{"formula": "GaBP2", "sg": "P3m1", "xc": "PET-OMAD-S (machine-learned potential)", "volume per atom [A^3/atom]": 15.5}
{"formula": "Sn2SbAuSe5", "sg": "P3m1, No. 156", "xc": "GGA-PBE", "mass density [g cm⁻³]": 6.690, "mean nearest-neighbour (NN) spacing [Å]": 2.813, "cell parameter a [Å]": 4.131, "c-axis lattice parameter [Å]": 15.97, "Se-site bond distance averaged over the first neighbor shell [Å]": 2.995}
{"formula": "HfZr2Se5Te", "case": "isolated sheet", "xc": "GGA-PBEsol", "remark": "doubtful", "average DOS within approximately ±0.2 eV of the Fermi level [states/eV per atom]": 0.149}
{"formula": "trigonal Te", "sg": "P3121", "xc": "GGA-PBEsol", "remark": "without LO-TO splitting", "maximum zone-center phonon frequency (no LO-TO splitting) [cm^-1]": 126, "experimental value": "highest zone-centre phonon 140 cm⁻¹ (trigonal, 300 K, Raman scattering)"}